Calculated properties

| compound | space group | system | theory | remark | result | experiment |
|---|---|---|---|---|---|---|
| InGeI3 | Cmcm | lead-for-indium substitution (PbIn), 1/6 substitution | r2SCAN meta-GGA | doubtful | net magnetic moment of the simulation cell (spin only) 0.250 Bohr magnetons; maximum site-projected spin moment 0.035 Bohr magnetons | - |
| Ti2Nb5Mo | I4/mmm | - | HSE06 hybrid DFT | - | enthalpy of formation 0.03 eV atom⁻¹ | - |
| Zr6FeSb2 | P31m | hafnium-for-zirconium substitution (HfZr) (14-fold site), 1/18 substitution | r²SCAN+SOC | doubtful: it includes the strain energy of another functional's geometry | substitutional energy 0.03 eV | - |
| Ti2Mo2N3 | I4/mmm | neutral vacancy on the nitrogen sublattice (VN) (next to 2 Mo and 4 Ti), 35 atoms per supercell | r2SCAN meta-GGA | - | density of electronic states g(E) within roughly 0.4 eV on either side of the Fermi level 0.407 states/eV per atom | - |
| BaSrSO | I-4m2 | - | SG4 | - | electron effective mass 0.46 m₀ | - |
| ordered Ga2GeSe0.5S0.5 | I-4 | - | mBEEF | doubtful: the cell isn't fully relaxed | hole effective mass m_h* harmonically averaged over directions 0.214 m₀; mixing enthalpy with respect to I-42d Ga2GeS and I-42d Ga2GeSe 1.800 meV/atom | - |
| Ge7SSe3Te3 | Cm | - | HSE06 hybrid DFT | - | computed largest E_g near the Fermi energy 0.790 eV; computed HOMO-LUMO energy gap ΔE_HL 0.790 eV | - |
| YSi2 | P6/mmm | magnesium-for-yttrium substitution (MgY), 1/8 substitution | HSE06 hybrid DFT | - | density of electronic states g(E) within roughly 0.4 eV on either side of the Fermi level 0.444 states/eV per atom | - |
| MnCo3 | I4/mmm | - | r2SCAN meta-GGA | - | density of electronic states g(E) within roughly 0.2 eV on either side of the Fermi level 0.834 states/eV per atom; spin polarisation of the electronic states near the Fermi level -39.67 %; maximum site-projected spin moment 3.162 Bohr magnetons | Co0.75Mn0.25 (alloy, Fm-3m): ordered moment 0.6 μB (for Co, average moment) |
| BaNiO3 | P63mc | Ta substituting for Ba, 1 in 6 | DFT (PBEsol) | - | mean dopant–neighbour distance over the 18 closest atoms 3.007 Å; volume change per atom 8.194 % | - |
| Ca2PdZn4Si3 | P-4m2 | sodium-for-calcium substitution (NaCa), 1/8 substitution | r2SCAN meta-GGA | - | density of electronic states g(E) within roughly 0.4 eV on either side of the Fermi level 0.306 states/eV per atom | - |
| YB(100) surface | Cmcm | 8.8 Å thin film | DFT-LDA | doubtful: it includes the strain energy of another functional's geometry | γ_surf 1.85 J/m² | - |
| GaAl2N3(100) surface | I-4m2 | 4.7 Å thin film | TM | - | ionization potential (IP) 5.29 eV | - |
| ordered Ga0.2Al0.8P0.2As0.8 | P1 | antimony-for-arsenic substitution (SbAs) (site 4 of 4), 1/12 substitution | AM05 | - | computed largest E_g near the Fermi energy 1.317 eV; computed HOMO-LUMO energy gap ΔE_HL 1.317 eV | - |
| Ba3Mn2S6 | Fmmm | lanthanum-for-barium substitution (LaBa) (8-fold site), 1/9 substitution | DFT (PBEsol) | - | density of electronic states g(E) within roughly 0.4 eV on either side of the Fermi level 0.268 states/eV per atom; spin polarisation of the electronic states near the Fermi level 73.05 %; net magnetic moment of the simulation cell (spin only) 24.97 Bohr magnetons; maximum site-projected spin moment 3.532 Bohr magnetons | - |
| Cu2Al3 | P-3m1 | - | DFT (PBEsol) | - | density of electronic states g(E) within roughly 0.4 eV on either side of the Fermi level 0.266 states/eV per atom | - |
| Ti5Ir6Zn | Immm | - | HSE06 hybrid DFT | doubtful: it includes the strain energy of another functional's geometry | enthalpy of formation -0.97 eV atom⁻¹ | - |
| MoPt2(001) surface | Immm | 4.1 Å thin film | PET-OMat-S (machine-learned potential) | - | γ_surf 2.25 J/m² | - |
| BaCaZnTe3 | Cmcm | neutral vacancy on the zinc sublattice (VZn), 36 atoms per supercell | r2SCAN meta-GGA | - | average nearest-neighbor outward relaxation at the defect site -0.019 Å; maximum host-atom displacement 0.126 Å | - |
| ZnTe | F-43m | molybdenum-for-zinc substitution (MoZn), 1/16 substitution | HSE06 hybrid DFT | - | computed largest E_g near the Fermi energy 1.494 eV; computed HOMO-LUMO energy gap ΔE_HL 1.494 eV | undoped ZnTe (F-43m): band gap 2.39 eV (2 K) |
| LaPtIn3 | I4mm | tin-for-indium substitution (SnIn) (9-fold site), 1/15 substitution | r2SCAN meta-GGA | doubtful: the k-mesh, or the interpolation on it, may be too coarse | unit-cell edge length a 4.579 Å; cell parameter along the c axis 11.89 Å | - |
| NbIr4Al5 | P4/mmm | - | MS-B86bl | doubtful: it includes the strain energy of another functional's geometry | enthalpy of formation -0.86 eV atom⁻¹ | - |
| Ag3VTe4 | Pmn2_1 | iodine-for-tellurium substitution (I_Te) (site 3 of 3), 1/16 substitution | r2SCAN meta-GGA | - | unit-cell edge length a 8.753 Å; length of lattice vector b 7.649 Å; cell parameter along the c axis 7.428 Å; mean dopant–neighbour distance over the 4 closest atoms 2.930 Å; volume change per atom 1.051 % | - |
| ordered Cd0.8Zn0.2S | I-4 | bromine-for-sulfur substitution (BrS) (next to 4 Cd), 1/15 substitution | optPBE-vdW | - | substitutional energy 0.63 eV | - |
| HfAgZn | - | (10-10)-oriented film, ≈13-Å-thick layer, indices in the ordered crystal's lattice basis | optB88-vdW | - | density of electronic states g(E) within roughly 0.2 eV on either side of the Fermi level 0.767 states/eV per atom | - |
| K2NaNbO4 | I-4 | Rb incorporated on the K sublattice (site 2 of 2), 1-in-10 replacement | r2SCAN meta-GGA | - | computed largest E_g near the Fermi energy 4.706 eV; computed HOMO-LUMO energy gap ΔE_HL 4.706 eV | - |
| Y3PdZn3Si2 | P-62m | - | DFT (PBEsol) | - | enthalpy of formation -0.74 eV atom⁻¹ | - |
| ordered IrGa0.75Al0.25 | P4/mmm | neutral interstitial helium (He_i), 32 atoms per supercell | r²SCAN+SOC | doubtful | density of electronic states g(E) within roughly 0.4 eV on either side of the Fermi level 0.243 states/eV per atom | - |
| Mn3FeC4 | Pmm2 | - | r2SCAN meta-GGA | - | bulk elastic modulus 143 GPa | - |
| Ni2InBi | P-6m2 | antimony-for-bismuth substitution (SbBi) (site 1 of 2), 1/9 substitution | SCAN+rVV10 | doubtful: it includes the strain energy of another functional's geometry | substitutional energy -0.75 eV | - |
| Cs2In2As2O(010) surface | C2/m | 6.5 Å thin film | r2SCAN meta-GGA | - | γ_surf 0.48 J/m² | - |
| ZnO(110) surface | I4/m | 11.6 Å thin film | HSE06 hybrid DFT | - | γ_surf 0.50 J/m² | - |